Benchmark for DyAsO4 (I41/amd)

### Highest zone-center phonon (calculated without LO-TO splitting)
| source | value | notes |
|---|---|---|
| lab | 893 cm⁻¹ | polarised Raman |
| r²SCAN | 890 cm⁻¹ | calculated |
| r2SCANh | 910 cm⁻¹ | calculated |

### Lattice constant a
| source | value | notes |
|---|---|---|
| lab | 7.063 Å | diffraction |
| lab | 7.073 Å | zircon |
| lab | 7.06 Å | diffraction |
| GGA-PBEsol | 7.065 Å | calculated |

### Volume
| source | value | notes |
|---|---|---|
| lab | 13.10 Å³/atom | diffraction |
| r2SCAN+rVV10 | 12.92 Å³/atom | calculated |
| GGA-PBE | 13.49 Å³/atom | calculated |
| PBEsol+U | 13.14 Å³/atom | calculated |
| HSE | 13.08 Å³/atom | calculated |
| r2SCANh | 12.96 Å³/atom | calculated |
| r²SCAN | 13.05 Å³/atom | calculated |
| MACE-MPA-0 (machine-learned potential) | 13.64 Å³/atom | calculated |
| GGA-PBEsol | 13.1 Å³/atom | calculated |

### Lattice constant c
| source | value | notes |
|---|---|---|
| lab | 6.307 Å | zircon type |
| lab | 6.304 Å | diffraction |
| GGA-PBEsol | 6.301 Å | calculated |